First-principles data

compound & symmetry & case & observed & functional & remark & result \\
\hline
cubic SrF2 & Fm-3m & - & - & HSE06@PBE & - & theoretical band gap 8.8 eV \\
CdZnTe2 & P3m1 & neutral Cu interstitial, 36-atom cell & - & GGA-PBEsol & - & largest shift of a host atom 0.082 Å \\
cubic rubidium potassium scandium hydride (Rb2KScH6) & Fm-3m, cubic & (110) facet, 9.7 Å film & - & GGA-PBE & - & distance between the film's outermost nuclei 8.709 Å; shortest distance between two atoms 1.952 Å \\
cubic intermetallic Mg3Pr & Fm-3m, cubic & - & formation enthalpy -46.7 kJ/mol & GGA-PBE & not the ground state & formation energy 0.0 eV/atom \\
trigonal zirconium tantalum carbide (ZrTa2C3) & P-3m1, trigonal & (10-10) facet, 11.0 Å film & - & WC & doubtful: it includes the strain energy of another functional's geometry & surface energy 4.0 J/m2 \\
orthorhombic Ag5Cl3IBr & Imm2, orthorhombic & - & - & PET-OMAD-S (machine-learned potential) & - & formation energy -0.4 eV/atom \\
monoclinic intermetallic AlCu & C2/m, monoclinic & (100) facet, 3.8 Å film & - & LDA & doubtful & work function 4.4 eV \\
monoclinic intermetallic Co6Pd & C2/m, monoclinic & - & - & PW91 & - & density of states within about 0.2 eV of the Fermi level 1.018 states/eV per atom; spin polarisation near the Fermi level -74.30 %; largest spin moment on one atom 1.720 μB \\
monoclinic bismuth antimonide (Bi3Sb) & Cm, monoclinic & - & - & GGA-PBE & - & lattice constant a 8.407 Å; lattice constant b 4.529 Å; lattice constant c 7.849 Å; density 8.741 g/cm³; mean distance to the nearest neighbour 3.047 Å; β of the conventional cell 107.8 ° \\
MgZnO2 & P3m1 & (11-20) surface, 6.6 Å film & MgZnO2 (alloy, P63mc): band gap 4.5 eV (film) & HSE06+D3(BJ) & - & theoretical smallest direct gap 3.824 eV \\
rhombohedral tin phosphide (Sn4P3) & R-3m, rhombohedral & (10-11) facet, 6.9 Å film & - & PBE+D3 & - & surface energy 0.7 J/m2 \\
fluorite-type SrCl2 & - & Lu substituting for Sr (Lu_Sr), 1 in 16 & - & GGA-PBEsol & - & lattice constant a 6.877 Å; mean distance from the doped site to its 8 nearest neighbours 2.826 Å; change in volume per atom -1.347 % \\
hexagonal scandium phosphide (ScP) & P63/mmc, hexagonal & - & ScP (Fm-3m): volume 18.74 Å³/atom (diffraction) & PET-MAD-S 1.6 (machine-learned potential) & - & volume 19 Å³/atom \\
orthorhombic zirconium cobalt hydride (ZrCoH3) & Cmcm, orthorhombic & - & - & GGA-PBE & - & density of states within about 0.2 eV of the Fermi level 0.380 states/eV per atom; spin polarisation near the Fermi level 4.79 %; largest spin moment on one atom 0.612 μB \\
CuGeAs & F-43m & neutral Cu vacancy, 24-atom cell & - & LDA & - & mean outward shift of the defect site's first shell of neighbours -0.120 Å; largest shift of a host atom 0.201 Å \\
AlIn3P4 & P-43m & neutral P-on-In antisite, 32-atom cell & AlIn3P4 (alloy, P63mc): band gap 2.05 eV (nanostructure, 300 K, cathodoluminescence) & GGA-PBE & - & theoretical widest gap near the Fermi level 0.507 eV; theoretical gap between filled and empty levels 0.507 eV \\
monoclinic PbGeO3 & C2/m, monoclinic & neutral H interstitial (H_i), 30-atom cell & - & GGA-PBEsol & - & largest shift of a host atom 0.301 Å \\
Co3NiSi8 & P-1 & Ga substituting for Si (next to 2 Co and 2 Ni), 1 in 24 & - & LDA & - & density of states within about 0.4 eV of the Fermi level 0.298 states/eV per atom \\
orthorhombic TiZrPbSnO6 & Pmm2, orthorhombic & - & - & r²SCAN & - & volume 14 Å³/atom \\
fluorite-type EuCl2 & - & - & a = 7.15 Å (cubic high-temperature); EuCl2 (Pnma): density 4.89 g/cm³ & GGA-PBEsol & - & lattice constant a 6.822 Å; density 4.662 g/cm³; mean distance to the nearest neighbour 2.954 Å; mean distance from Cl to its 4 nearest neighbours 2.954 Å \\
rhombohedral calcium aluminum tin oxide (CaAl2SnO6) & R-3, rhombohedral & - & - & GGA-PBEsol & - & hole mass (harmonic mean over directions) 2.273 m_e; shear modulus (Hill average) 67.97 GPa; Young's modulus (Hill average) 171.7 GPa; elastic constant C11 310.3 GPa; elastic constant C12 92.56 GPa; elastic constant C13 43.25 GPa \\
GeS2 & - & Ga substituting for Ge (Ga_Ge) in a sheet, 25% Ga & - & PBEsol+D3(BJ) & - & work function 5.6 eV \\
hexagonal cadmium sulfide (CdS) & P63mc, hexagonal & I substituting for S (I_S) (site 2 of 4), 1 in 24 & undoped CdS (β, zincblende, F-43m): band gap 2.5 eV & r²SCAN & - & theoretical widest gap near the Fermi level 1.253 eV; theoretical gap between filled and empty levels 0.000 eV \\
chalcopyrite AlCuTe2 & - & Cd substituting for Al (Cd_Al), 1 in 8 & - & GGA-PBE & - & substitution energy 0.5 eV \\
2H-SiC & - & (11-20) facet, 7.7 Å film, hydrogen-capped & - & PBE+D3(BJ) & - & ionization potential 5.2 eV \\
triclinic Na6B2Se5S & P1, triclinic & - & - & LDA+SOC & doubtful & hole mass (harmonic mean over directions) 1.501 m_e \\
orthorhombic TiPN3 & Amm2, orthorhombic & neutral P vacancy (V_P), 30-atom cell & - & r²SCAN & - & net spin moment of the cell 1 μB; largest spin moment on one atom 0.254 μB \\
AlScGaN3 & I4mm & (110) surface, 8.6 Å film & - & vdW-DF & - & electron affinity 2.5 eV \\
WMoS3Te & P3m1 & neutral Te vacancy (next to 3 Mo), 36-atom cell & - & PBE+D3(BJ) & - & mean outward shift of the defect site's first shell of neighbours -0.039 Å; largest shift of a host atom 0.052 Å \\
cubic hafnium cobalt germanide (Hf4Co7Ge6) & Im-3m, cubic & Zr substituting for Hf (Zr_Hf), 12.5% Zr & - & GGA-PBE & - & density of states within about 0.4 eV of the Fermi level 0.495 states/eV per atom \\
CaF2-type CoSi2 & - & neutral N interstitial (N_i), 24-atom cell & - & GGA-PBEsol & - & density of states within about 0.4 eV of the Fermi level 0.314 states/eV per atom \\
orthorhombic tin germanide (Sn5Ge11) & Pmm2, orthorhombic & Sb substituting for Sn (Sb_Sn) (site 1 of 3), 1 in 10 & - & GGA-PBE & - & density of states within about 0.4 eV of the Fermi level 0.113 states/eV per atom \\